Task: estimate the MACE-MPA-0+D3(BJ) (machine-learned potential) result for cubic Rb6BiAsS8 in P-43m.
Answer: volume 31.8 Å³/atom

Task: estimate the DFT-PBEsol result for orthorhombic Bi3Te4 in Cmmm.
Answer: volume 35.3 Å³/atom

Q: What does DFT-PBEsol give for orthorhombic SrCuFeCoF8 in Cmm2?
A: The volume is 13.3 Å³/atom.

Task: estimate the DFT-PBEsol result for orthorhombic AlGaTiO5 in Cmc21.
Answer: volume 10.7 Å³/atom

In experiments on Fe2P (P-62m), the volume is 11.46 Å³/atom (diffraction).
Q: What does DFT-r2SCAN give for Fe2P in Pnma (remark: doubtful: it relaxed to a cell whose proportions differ from the given one's by over 8%)?
A: The volume is 11.1 Å³/atom.

Q: What does PET-OMat-S (machine-learned potential) give for tetragonal Ca2AgAuPb4 in P-4m2?
A: The volume is 27.2 Å³/atom.

Task: estimate the PET-OMAD-S (machine-learned potential) result for orthorhombic LaYAu2Ge2 in Imm2.
Answer: volume 22.0 Å³/atom

Task: estimate the PET-OMat-S (machine-learned potential) result for triclinic Ta8Ag3Au in P1.
Answer: volume 18.2 Å³/atom

Q: What does DFT-r2SCAN give for tetragonal TaRh2Ni in I4/mmm?
A: The volume is 13.9 Å³/atom.

Task: estimate the MACE-MPA-0 (machine-learned potential) result for cubic BaPd3O4 in Pm-3n.
Answer: volume 13.6 Å³/atom

Q: What does DFT-PBEsol give for GaBP2 in P3m1?
A: The volume is 15.6 Å³/atom.

Task: estimate the DFT-r2SCAN result for orthorhombic VNiGe in Pnma.
Answer: volume 12.8 Å³/atom